| compound | symmetry | system | method | remark | result | measured |
|---|---|---|---|---|---|---|
| La2FeRuAl6 | P4/mmm | 2 + 2 superlattice | N12 | - | electronic DOS in a window of about ±0.4 eV centered on the Fermi energy 0.478 states/eV per atom | - |
| ordered ZnSe$_{0.5}$S$_{0.5}$ | P$\bar{4}$m2, no. 115 | (1,1) superlattice | r2SCAN+D3(BJ) | - | V/N 20.8 Å³/atom | - |
| CsRbBr2Cl4 | P-3m1 | 3 + 3 superlattice | PBEsol | - | directionally averaged hole effective mass (harmonic mean) 2.196 m_e | - |
| PdPtNi$_{6}$ | P$\bar{6}$m2, no. 187 | (1,1) superlattice | r2SCAN | - | theoretical E$_{gap}$ 0.00 eV | - |
| titanium monoselenide (TiSe) | P$\bar{6}$m2, no. 187 | - | r2SCAN | - | V/N 17.1 Å³/atom | TiSe (P63/mmc): volume 17.06 Å³/atom (diffraction) |
| ordered YSn$_{0.5}$Ge$_{0.5}$ | Amm2, no. 38 | (1,1) superlattice | HSE06 | - | formation energy -0.91 eV per atom | - |
| SrH2S2 | - | sheet, two layers, parallel, H over S | HSE12s | - | electron affinity (EA) 1.13 eV | - |
| niobium monoselenide (NbSe) | P$\bar{6}$m2, no. 187 | - | PET-OMat-S (machine-learned potential) | - | V/N 18.1 Å³/atom | - |
| RuWO$_{4}$ | Cmmm, no. 65 | (1,1) superlattice | SCAN+rVV10 | - | V/N 10.8 Å³/atom | - |
| TiCdMg$_{2}$ | P4/mmm, no. 123 | - | SevenNet-0 (machine-learned potential) | - | V/N 20.4 Å³/atom | - |
| IrGe | P6$_{3}$/mmc, no. 194 | - | SOGGA | - | V/N 15.9 Å³/atom | IrGe (Pnma): volume 15.37 Å³/atom (diffraction) |
| orthorhombic NiGe | Pnma | - | LAK | - | reflectance at 589 nm 54.91 %; n(589 nm) 3.285; 589 nm extinction coefficient 3.283; n(193 nm) 1.176; 193 nm extinction coefficient 2.445 | - |
| Ta$_{8}$MnFeP$_{2}$ | P422, no. 89 | (1,1) superlattice | r2SCAN | - | electronic DOS in a window of about ±0.4 eV centered on the Fermi energy 0.716 states/eV per atom; spin polarization near E$_{F}$ -3.88 %; maximum spin magnetic moment on a single atom 1.623 Bohr magnetons | - |
| FeCo2Pt2Pd3 | I4mm | 1 + 1 superlattice | MACE-MPA-0 (machine-learned potential) | - | Hill-averaged shear modulus G$_{H}$ 80.28 GPa; isotropic Young's modulus in the Voigt–Reuss–Hill (VRH) scheme 212.4 GPa; Γ-point frequency of the computational cell's topmost phonon branch 206.6 1/cm; Hill-averaged Poisson ratio 0.323; polycrystalline longitudinal sound velocity 4.863 km s⁻¹; polycrystalline shear wave velocity 2.487 km s⁻¹ | - |
| Ca2LiCdGa6 | P-4m2 | 2 + 2 superlattice | PBEsol | - | V/N 19.7 Å³/atom | - |
| Rb$_{2}$Pb$_{2}$AsBi | P3m1, no. 156 | - | PBEsol | - | single-crystal elastic constant C44 12.49 GPa; Γ-point frequency of the computational cell's topmost phonon branch 157.5 1/cm; median of the energy distribution of optical transitions 2.011 eV; Hill-averaged Poisson ratio 0.269; polycrystalline longitudinal sound velocity 2.355 km s⁻¹; polycrystalline shear wave velocity 1.324 km s⁻¹ | - |
| ZrTaC$_{2}$ | P$\bar{3}$m1, no. 164 | (3,3) superlattice | rMS-RPBEl | - | V/N 12.0 Å³/atom | - |
| Mg$_{3}$ZnSe$_{2}$S$_{2}$ | Cmm2, no. 35 | (1,1) superlattice | mBJ | - | median of the energy distribution of optical transitions 7.673 eV | - |
| PbSi$_{5}$ | P2$_{1}$/m, no. 11 | - | r2SCAN | - | V/N 22.8 Å³/atom | - |
| CeSnO$_{4}$ | R$\bar{3}$m, no. 166 | (1,1) superlattice | PBEsol | - | V/N 12.1 Å³/atom | - |
| Mg$_{2}$Ag$_{2}$AsP | P4/nmm, no. 129 | (2,2) superlattice | r2SCAN+D3(BJ) | - | V/N 17.9 Å³/atom | - |
| ZrTiGe4 | Amm2 | - | LDA | doubtful: it includes the strain energy of another functional's geometry | formation energy -0.60 eV per atom | - |
| ordered Zr$_{2}$Si$_{0.5}$Ge$_{0.5}$ | P4/nbm, no. 125 | (1,1) superlattice | HSE06 | - | formation energy -0.86 eV per atom | - |
| Sc$_{2}$Ti$_{2}$GaGe | P4/nmm, no. 129 | (2,2) superlattice | optPBE-vdW | - | reflectance at 589 nm 52.74 %; n(589 nm) 3.170; 589 nm extinction coefficient 3.073; n(193 nm) 1.505; 193 nm extinction coefficient 2.586 | - |
| Rb$_{2}$InGaAs$_{2}$H$_{2}$ | P3m1, no. 156 | (1,1) superlattice | optB88-vdW | doubtful: it includes the strain energy of another functional's geometry | formation energy -0.46 eV per atom | - |
| NaLiTiCrSe$_{4}$ | P2, no. 3 | (2,2) superlattice | LDA | - | spin polarization near E$_{F}$ 43.62 %; maximum spin magnetic moment on a single atom 3.094 Bohr magnetons | - |
| barium zincate (BaZnO$_{2}$) | R$\bar{3}$m, no. 166 | - | RS-DDH | - | median of the energy distribution of optical transitions 10.59 eV | - |
| TaNb$_{3}$Co$_{2}$Ni$_{2}$ | Cm, no. 8 | (2,2) superlattice | SevenNet-l3i5 (machine-learned potential) | - | Hill-averaged shear modulus G$_{H}$ 40.54 GPa; isotropic Young's modulus in the Voigt–Reuss–Hill (VRH) scheme 114.8 GPa; Hill-averaged Poisson ratio 0.416; polycrystalline longitudinal sound velocity 5.274 km s⁻¹; polycrystalline shear wave velocity 2.000 km s⁻¹; Debye temperature from elastic constants 278.7 K | - |
| AgCu$_{2}$I$_{2}$Br$_{2}$ | P$\bar{4}$2m, no. 111 | (2,2) superlattice | WC | doubtful: it includes the strain energy of another functional's geometry | formation energy -0.35 eV per atom | - |
| NdPt$_{2}$SiGe | I4mm, no. 107 | (1,1) superlattice | PBEsol | - | theoretical E$_{gap}$ 0.00 eV | - |
| TaNbRu$_{2}$Co$_{2}$Al$_{2}$ | P$\bar{4}$m2, no. 115 | (2,2) superlattice | SOGGA | - | electronic DOS in a window of about ±0.4 eV centered on the Fermi energy 0.602 states/eV per atom; spin polarization near E$_{F}$ 42.12 %; maximum spin magnetic moment on a single atom 0.877 Bohr magnetons | - |
| Ba2Co3Rh3Pb4 | P6/mmm | 1 + 1 superlattice | PBEsol+DMFT | - | long-time d-shell moment in the paramagnet (maximum over sites) 0.650 Bohr magnetons; maximum equal-time d-shell moment 1.442 Bohr magnetons; quasiparticle mass enhancement 2.214 | - |